Simulation summary

Hf2ZrTiS8 in P2/m, +4.5% uniaxial strain along [010], other dimensions held | HSE06 hybrid DFT | computed band gap: 1.24 eV
Mo1 Nb3 Ru5 Ti1 in Pm, No. 6 | PW91 | computed band gap: 0.00 eV
Y2InGaO6 in P-6m2, +3% biaxial strain in the (0001) plane, other dimensions held | AM05 | computed band gap: 2.08 eV
Ca3 O1 Si1 in Imma, No. 74 | WC (remark: doubtful: the gap is so narrow that the bands may be crossed or inverted) | computed band gap: 0.02 eV; vs experiment: band gap = 0.87 eV (powder, diffuse reflectance)